{"formula": "magnesium zirconium oxide (Mg2Zr3O8)", "sg": "No. 12", "xc": "r²SCAN", "mean distance from the Mg site to its 6 nearest neighbours [Å]": 2.291}
{"formula": "Mg-Y-Al compound MgY3Al2", "sg": "No. 123", "xc": "GGA-PBEsol", "bulk modulus [GPa]": 59}
{"formula": "La-Ir-Pb compound LaIrPb2", "sg": "No. 63", "xc": "GGA-PBEsol", "computed band gap [eV]": 0.00}
{"formula": "sanmartinite (zinc tungstate)", "case": "-1% biaxial strain in the (010) plane", "xc": "PET-MAD-S 1.6+D3(BJ) (machine-learned potential)", "energy relative to the unstrained cell [meV/atom]": 1.772, "mean in-plane stress, positive in tension [GPa]": -2.645}
{"formula": "In6S7 (hexaindium heptasulfide)", "sg": "No. 11", "case": "-0.8% uniaxial strain along [010]", "measured": "unstrained In6S7 (P21/m): volume 22.86 Å³/atom (diffraction)", "xc": "GGA-PBEsol", "volume [Å³ per atom]": 22.5}
{"formula": "NbSn2PtTe8", "sg": "P2/m", "xc": "rev-vdW-DF2", "density of states within about 0.4 eV of the Fermi level [states/eV per atom]": 0.618}
{"formula": "O1-nickel dioxide", "case": "+1.6% uniaxial strain along [1-100]", "xc": "r²SCAN+rVV10", "remark": "doubtful", "electron effective mass [electron masses]": 0.76}
{"formula": "TlPbGeO3F", "sg": "No. 187", "case": "at 15 GPa", "xc": "SCAN0", "computed band gap [eV]": 3.31}
{"formula": "Al6BSb7", "sg": "No. 160", "xc": "PET-OMat-S (machine-learned potential)", "shear modulus (Hill average) [GPa]": 28.73, "Young's modulus (Hill average) [GPa]": 72.75, "elastic constant C11 [GPa]": 91.85, "elastic constant C12 [GPa]": 32.70, "elastic constant C13 [GPa]": 27.71, "elastic constant C33 [GPa]": 107.1}
{"formula": "cubic zirconium mononitride", "measured": "formation enthalpy -372 kJ/mol (298 K)", "xc": "r²SCAN", "formation energy [eV per atom]": -1.99}
{"formula": "lead tin zinc selenide (PbSnZnSe3)", "sg": "No. 156", "xc": "GLLB-SC", "hole mass (harmonic mean over directions) [m_e]": 0.604}
{"formula": "Cd3Zn5S6Te2", "sg": "No. 156", "xc": "Stillinger-Weber (force field)", "volume [Å³ per atom]": 23.8}
{"formula": "Sc4SSeTe4", "sg": "No. 8", "xc": "r²SCAN+rVV10", "hole mass (harmonic mean over directions) [m_e]": 0.306}
{"formula": "Ta-Fe-Ni compound TaFeNi2", "sg": "No. 123", "xc": "r²SCAN", "density of states within about 0.2 eV of the Fermi level [states/eV per atom]": 0.465, "mean Fermi velocity [10⁵ m/s]": 2.513, "spin polarisation near the Fermi level [%]": -89.92, "largest spin moment on one atom [μB]": 1.513}
{"formula": "strontium magnesium oxide (Sr3MgO)", "sg": "No. 221", "xc": "HSE", "computed band gap [eV]": 0.00}
{"formula": "B2 RhFe", "sg": "Pm-3m", "measured": "volume 13.41 Å³/atom (diffraction)", "xc": "DFT-LDA", "volume [Å³ per atom]": 12.6}
{"formula": "HfTi5C4", "sg": "P3m1", "case": "at 8 GPa", "xc": "r²SCAN", "change in volume [%]": -4.796}
{"formula": "titanium platinum selenide (TiPtSe4)", "sg": "No. 10", "case": "on the lattice of TiPtS4", "xc": "vdW-DF-C09", "density of states within about 0.2 eV of the Fermi level [states/eV per atom]": 0.288}
{"formula": "NiAlAsSe", "sg": "R3m", "xc": "GGA-PBEsol", "formation energy [eV per atom]": -0.25}
{"formula": "Co-Cu-Pd compound Co10CuPd", "sg": "No. 8", "xc": "EAM (force field)", "volume [Å³ per atom]": 11.5}
{"formula": "Lu4FeMg3", "sg": "P4/mmm", "xc": "GGA-PBEsol", "density of states within about 0.2 eV of the Fermi level [states/eV per atom]": 0.750, "shear modulus (Hill average) [GPa]": 30.99, "Young's modulus (Hill average) [GPa]": 78.21, "elastic constant C11 [GPa]": 114.7, "elastic constant C12 [GPa]": 18.99, "elastic constant C13 [GPa]": 40.86}
{"formula": "VTaSiC3", "sg": "P3m1", "xc": "SCAN", "formation energy [eV per atom]": 0.02}
{"formula": "barium copper nickel phosphide (Ba2CuNi3P8)", "sg": "No. 115", "case": "-1.2% uniaxial strain along [110]", "xc": "r²SCAN", "volume [Å³ per atom]": 17.7}
{"formula": "iron nickel titanium oxide (FeNiTi2O6)", "sg": "No. 146", "xc": "GGA-PBEsol", "reflectance at 589 nm [%]": 29.25, "refractive index at 589 nm": 3.235, "extinction coefficient at 589 nm": 0.596, "refractive index at 193 nm": 1.679, "extinction coefficient at 193 nm": 1.206}